Calculated properties

With GGA-PBEsol, we obtain for Ga2AlLi3O6 in No. 12 a mean distance from Al to its 6 nearest neighbours of 1.931 Å and a mean distance from Ga to its 6 nearest neighbours of 1.998 Å.

Calculations on an atomically thin sheet of Mo2SSe3 in No. 31 (1 ML) with GGA-PBEsol (remark: doubtful) yield an electron affinity of 4.1 eV.

Calculations on an atomically thin sheet of Ge2SSe in No. 26 (1 ML) with LDA yield an ionization potential of 4.6 eV. In experiments on Ge2SSe (alloy, Pnma), the ionisation energy is 5.6 eV (XPS).

Calculations on a sheet of Ga4TeSeS2 with vdW-DF (remark: doubtful) yield an electron affinity of 3.8 eV.

With r²SCAN, we obtain for an atomically thin sheet of NbOSe in No. 186 (2L) a density of states within about 0.2 eV of the Fermi level of 1.204 states/eV per atom.

Calculations on the neutral point defect Vac_{O} in ZrO2 in No. 137 (24-site supercell, μ_Zr at the Zr-rich limit) with LDA (remark: doubtful: it includes the strain energy of another functional's geometry) yield a formation energy of 0.8 eV.

With r²SCAN, we obtain for an Ag2Th(10-11) slab in No. 191 (10.3 Å thick film) a work function of 3.5 eV.

Calculations on P substituting for Te in Li3SbTe4 in P-43m (1 in 16) with GGA-PBE yield a lattice constant a of 6.779 Å, a mean distance from the doped site to its 4 nearest neighbours of 2.609 Å and a change in volume per atom of -2.231 %.

With LDA, we obtain for the (001) surface of Ti3CN2 in I4/mmm (19.1 Å film) a work function of 3.4 eV.

With PBE+D3(BJ), we obtain for the neutral point defect Se_{Ta} in TaWS2Se2 in No. 156 (24-atom supercell, referenced to the pure elements) a formation energy of 4.5 eV.

Calculations on a MgCaLi4Si2(11-20) slab in No. 160 (4.5 Å thick film) with r2SCAN+D4 yield an electron affinity of 2.8 eV.

With r2SCAN+SOC, we obtain for VNb4Ta3C5N3 in No. 8 a density of states within about 0.4 eV of the Fermi level of 0.562 states/eV per atom.

With MEAM (force field), we obtain for a Co2Pd(10-10) slab in No. 194 (10.9 Å thick film) a surface energy of 2.0 J/m².

With GGA-PBEsol, we obtain for Ti2CN in No. 166 a density of states within about 0.4 eV of the Fermi level of 0.311 states/eV per atom.

With vdW-DF-cx, we obtain for an atomically thin sheet of GeSb2SeTe3 in No. 160 (2L) a cleavage energy of 0.5 J/m².

With GGA-PBEsol, we obtain for the (100) surface of VSnO4 in Cmmm (13.0 Å film) a surface energy of 0.9 J/m².

Calculations on TaNb3C4 in P-6m2 with RPBE yield a density of states within about 0.4 eV of the Fermi level of 0.390 states/eV per atom.

With GGA-PBEsol, we obtain for RuSnBa2O6 in No. 123 a lattice constant a of 4.027 Å, a lattice constant c of 8.260 Å, a density of 7.319 g/cm³, a mean distance to the nearest neighbour of 2.182 Å and a mean distance from Ru to its 6 nearest neighbours of 2.019 Å.

With SCAN, we obtain for a TiO2-II(010) slab in No. 60 (5.6 Å thick film) (remark: doubtful: it includes the strain energy of another functional's geometry) a surface energy of 1.1 J/m². As measured, TiO2 (rutile, P42/mnm) has a mean surface energy of 2.2 J/m² (calorimetry).

Calculations on In3Sb2P in No. 119 with r²SCAN yield an elastic constant C44 of 29.47 GPa, a highest zone-centre vibration of the computed cell of 273.7 cm⁻¹, a Poisson's ratio (Hill average) of 0.289, a Vickers hardness (empirical estimate) of 3.616 GPa, a longitudinal speed of sound in a polycrystal of 3.872 km/s and a transverse speed of sound in a polycrystal of 2.110 km/s.

Calculations on P substituting for Si (site 2 of 5) in SnSi5 in P3m1 (1 in 20) with GGA-PBE yield a lattice constant a of 4.009 Å, a lattice constant c of 9.761 Å, a mean distance from the doped site to its 4 nearest neighbours of 2.476 Å and a change in volume per atom of -0.515 %.

With HSEsol, we obtain for a NbLiO3(001) slab in No. 15 (9.8 Å thick film) an electron affinity of 3.1 eV. In experiments on NbLiO3 (R3c), the electron affinity is 1.5 eV.

Calculations on an atomically thin sheet of Sn2VSSe5 in No. 8 (2L) with PBE+D3(BJ) yield a density of states within about 0.2 eV of the Fermi level of 0.289 states/eV per atom.

Calculations on TiHfN2BrCl in No. 6 with PBE+D3(BJ) yield a formation energy of -1.7 eV per atom.

Calculations on a CuPt-ordered GaInSb2(11-20) slab in No. 160 (4.5 Å thick film) with SevenNet-l3i5 (machine-learned potential) yield a surface energy of 0.3 J/m².

Calculations on Sn6Ge3Si5 in No. 1 with GGA-PBE yield a density of states within about 0.4 eV of the Fermi level of 0.110 states/eV per atom.

With TPSS, we obtain for Cu2SrO2 in No. 141 a calculated widest gap near the Fermi level of 1.811 eV and a calculated gap between filled and empty levels of 1.811 eV. Experiment gives it a band gap of 3.3 eV.

With GGA-PBEsol, we obtain for MnAsO3 in No. 160 a net magnetic moment of 0.8 μB per atom.

With GGA-PBEsol, we obtain for a (10-10)-oriented slab of CV2 (roughly 10 Å in thickness, outermost V sites occupied by Nb) a work function of 3.5 eV.

With PBE0@PBE, we obtain for a rock-salt AgCl(001) slab in No. 225 (16.6 Å thick film) a calculated band gap of 3.2 eV. As measured, bulk AgCl (Fm-3m) has a band gap of 3.3 eV (approximate).

With PBE+D3(BJ), we obtain for an atomically thin sheet of BiSbSeTe2 in No. 160 (1 ML) a calculated band gap of 0.8 eV.

Calculations on the (110) surface of CoNiCdGe in P4mm (4.0 Å film) with LDA yield a density of states within about 0.2 eV of the Fermi level of 1.372 states/eV per atom.